First-principles data

Q: What does r2SCAN meta-GGA give for RhMn$_2$V$_3$ (P4/mmm, #123)?
A: The volume-normalised absorption cross-section of a small spherical particle in water over 400–700 nm is 12 μm²/μm³ and the volume-normalised absorption cross-section of a small spherical particle in water over 700–1350 nm is 4.9 μm²/μm³.

Q: What does r2SCAN meta-GGA give for Pt$_{12}$Pd$_2$B$_5$ (C2/m, #12)?
A: The Pd 4d partial density of states at the Fermi level per eV per Pd atom is 0.58, the Pt 5d partial density of states at the Fermi level per eV per Pt atom is 0.54 and the B 2p partial density of states at the Fermi level per eV per B atom is 0.16.

Task: estimate the r²SCAN+rVV10 result for K2Cu2HgBr6 (C2/m).
Answer: formation energy from the elements -0.95 eV per atom

Q: What does r2SCAN meta-GGA give for PdNbZrHf (P4mm, #99)?
A: The hafnium electric field gradient (V$_{zz}$) is 8.37 ×10²¹ V/m², the quadrupole asymmetry parameter for hafnium is 0.00, the magnitude of the Hf quadrupole coupling constant is 682 MHz, the highest NQR transition frequency for Hf is 146 MHz, the zirconium electric field gradient (V$_{zz}$) is 2.29 ×10²¹ V/m² and the quadrupole asymmetry parameter for zirconium is 0.00.

Task: estimate the HSE06 hybrid DFT result for Cs4Ni3F10 (Cmce).
Answer: highest Ni on-site moment magnitude within atom-centered spheres 1.75 Bohr magnetons

Q: What does r2SCAN meta-GGA give for LiPb2B5O10 (P21/m)?
A: The lithium electric field gradient (V$_{zz}$) is -0.121 ×10²¹ V/m², the quadrupole asymmetry parameter for lithium is 0.36, the magnitude of the Li quadrupole coupling constant is 0.117 MHz, the highest NQR transition frequency for Li is 0.060 MHz, the lead electric field gradient (V$_{zz}$) is -24.1 ×10²¹ V/m² and the quadrupole asymmetry parameter for lead is 0.64.

Task: estimate the r²SCAN+rVV10 result for IrCoCa$_2$ (R3m, #160).
Answer: cobalt electric field gradient (V$_{zz}$) 4.02 ×10²¹ V/m², quadrupole asymmetry parameter for cobalt 0.00, magnitude of the Co quadrupole coupling constant 40.9 MHz and highest NQR transition frequency for Co 8.76 MHz

Q: What does r2SCAN meta-GGA give for Heusler Fe2CrGa (Fm-3m)?
A: The L* (CIELAB colour) is 79, the CIELAB a* is 3, the colour coordinate b* is 0.00 and the chroma in the CIE L*a*b* colour space is 3.

Task: estimate the r²SCAN+rVV10 result for NpNa$_2$GeTe$_4$ (P2/m, #10).
Answer: mean atomic volume 30.5 Å^3/atom

Q: What does r2SCAN meta-GGA give for ordered MgHf$_{0.5}$Zr$_{0.5}$Rh$_2$ (P4/mmm, #123)?
A: The volume-normalised absorption cross-section of a small spherical particle in water over 400–700 nm is 19 μm²/μm³ and the volume-normalised absorption cross-section of a small spherical particle in water over 700–1350 nm is 4.7 μm²/μm³.

Q: What does r2SCAN meta-GGA give for Ag$_2$Mg$_{15}$La$_2$ (R-3m, #166)?
A: The Drude plasma energy ħΩ_p is 2.90 eV, the rms band velocity at the Fermi level is 3.73 ×10⁵ m/s, the ρ·λ is 24.2 ×10⁻¹⁶ Ω m², the min. plasma freq. is 2.55 eV, the ħω_p (max) is 3.49 eV and the figure of merit ρλ along the optimal transport axis is 17.1 ×10⁻¹⁶ Ω m².

Q: What does r²SCAN+rVV10 give for Y$_2$SiTe (R-3m, #166)?
A: The average Bader volume of Y is 16.5 Å3, the average Bader volume of Si is 35.5 Å3 and the average Bader volume of Te is 40.5 Å3.

Task: estimate the r2SCAN meta-GGA result for InTiZr$_2$ (P4/mmm, #123).
Answer: formation energy from the elements -0.25 eV per atom

Q: What does r²SCAN+U give for Na2Ce2Br7 (Imm2)?
A: The effective mass of holes in the a direction is 20 m₀.

Q: What does r2SCAN meta-GGA give for Ir$_2$Ni$_3$La (Cmmm, #65)?
A: The L* (CIELAB colour) is 85, the CIELAB a* is -1, the colour coordinate b* is 4 and the chroma in the CIE L*a*b* colour space is 4.

Q: What does r2SCAN meta-GGA give for Sc$_4$Ba$_3$O$_9$ (R-3m, #166)?
A: The ab-plane effective electron mass is 2.7 m₀ and the c-axis electron effective mass is 1.5 m₀.

Task: estimate the r2SCAN meta-GGA result for RuTa$_3$B$_7$ (Cmcm, #63).
Answer: ruthenium electric field gradient (V$_{zz}$) -3.82 ×10²¹ V/m², quadrupole asymmetry parameter for ruthenium 0.86, magnitude of the Ru quadrupole coupling constant 42.5 MHz and highest NQR transition frequency for Ru 11.5 MHz

Q: What does r2SCAN meta-GGA give for Ag$_5$YbBa$_2$S$_6$ (C2/m, #12)?
A: The first-neighbor distance r(Ag–S) is 2.40 angstrom, the first-neighbor distance r(Yb–S) is 2.79 angstrom and the first-neighbor distance r(Ba–S) is 3.17 angstrom.

Q: What does r²SCAN+rVV10 give for BiSn$_2$Y$_6$Te$_3$ (C2/m, #12)?
A: The Y 4d partial density of states at the Fermi level per eV per Y atom is 0.31, the Sn 5s partial density of states at the Fermi level per eV per Sn atom is 0.001, the Sn 5p partial density of states at the Fermi level per eV per Sn atom is 0.090, the Bi 6s partial density of states at the Fermi level per eV per Bi atom is 0.001, the Bi 6p partial density of states at the Fermi level per eV per Bi atom is 0.061 and the Te 5s partial density of states at the Fermi level per eV per Te atom is 0.002.

Task: estimate the r2SCAN meta-GGA result for RhNiSrSb$_2$ (P4/nmm, #129).
Answer: formation energy from the elements -0.67 eV per atom

Q: What does r2SCAN meta-GGA give for CeRhSi3 (I4mm)?
A: The bare Drude plasma energy is 2.52 eV, the minimum unscreened plasma energy over polarizations is 2.32 eV, the lowest plasmon energy is 16.18 eV, the −Re(ε)/Im(ε) at a wavelength of 633 nm is 0.02, the solar absorptance α$_s$ (opaque) is 44 % and the daylight transmittance of a 10 nm film is 22 %.

Q: What does r²SCAN+rVV10 give for C6H8N4S (C2/c)?
A: The mean atomic volume is 9.3 Å^3/atom.
Measurements on it find a volume of 9.95 Å³/atom (293 K, diffraction).

Q: What does r2SCAN meta-GGA give for V2W3Al (C2/m)?
A: The average Bader volume of V is 11.7 Å3, the average Bader volume of W is 18.5 Å3 and the average Bader volume of Al is 10.4 Å3.

Task: estimate the r²SCAN+rVV10 result for CdFrCl$_3$ (Pm-3m, #221).
Answer: first-neighbor distance r(Cd–Cl) 2.62 angstrom and first-neighbor distance r(Fr–Cl) 3.71 angstrom